Computed values

## SrIn2N2 in P63/mmc, neutral In-on-Sr antisite, 40-atom cell, from the pure elements
HSE06 results
remark: doubtful: it includes the strain energy of another functional's geometry
formation energy E_f: 3.41 eV

## Ti3Zn3N in Fd-3m, V substituting for Ti, 1 in 12
r2SCAN results
substitutional energy: 0.66 eV

## TlSe-type thallium monosulfide(101), film thickness 7.7 Å
PBEsol results
ionisation energy: 4.88 eV

## Nb3Ni in Pm-3n, Fe substituting for Ni, 1 in 8
r²SCAN-L results
remark: doubtful: it includes the strain energy of another functional's geometry
substitutional energy: 0.34 eV

## CaCuSn in P4/nmm, no. 129
r2SCAN results
mean density of states in a window of roughly ±0.4 eV centred on E_F: 0.455 states/eV per atom

## La2CSe in R-3m, no. 166
r2SCAN results
K_0: 83 GPa

## TaZn3(10-11) in P6_3/mmc, no. 194, film thickness 9.4 Å
BEEF-vdW results
remark: doubtful: it includes the strain energy of another functional's geometry
surface energy: 2.02 J m-2

## Heusler ZrCu2In(110), film thickness 9.0 Å
SG4 results
work function φ: 4.38 eV

## CaPtH4(110) in Immm, no. 71, film thickness 12.0 Å
TM results
remark: doubtful: it includes the strain energy of another functional's geometry
surface energy: 0.47 J m-2

## Pb4Cd2Te5Se in C2/m, no. 12
HSE06 results
conduction-band effective mass: 0.18 mₑ

## Ba4SbBr5 in C2/m, Se substituting for Br (3-fold site), 1 in 15
r²SCAN+D4 results
total spin moment per cell: 1 Bohr magnetons
highest spin moment of any atom: 0.282 Bohr magnetons

## TiRuRhAl in F-43m, no. 216
r2SCAN results
volume: 13.8 Å³/atom

## TiTa2V3C3 in P3m1, no. 156, manganese replacing vanadium (site 1 of 3), substitution level 1/12
HSE06 results
substitutional energy: 1.29 eV

## scheelite-type strontium molybdate(VI) in I4_1/a, no. 88, erbium replacing molybdenum, substitution level 1/4
HSE06 results
calculated energy separation between the highest filled and lowest empty states: 1.503 eV
total spin moment per cell: 6 Bohr magnetons
highest spin moment of any atom: 3.085 Bohr magnetons

## Cd2HgS2Te(100) in Imm2, no. 44, film thickness 12.9 Å
HISS results
remark: doubtful: it includes the strain energy of another functional's geometry
surface energy: 0.29 J m-2

## Fe2B (iron hemiboride) in I4/mcm, no. 140
PBEsol results
volume: 8.6 Å³/atom
experimental value: volume 9.24 Å³/atom (diffraction)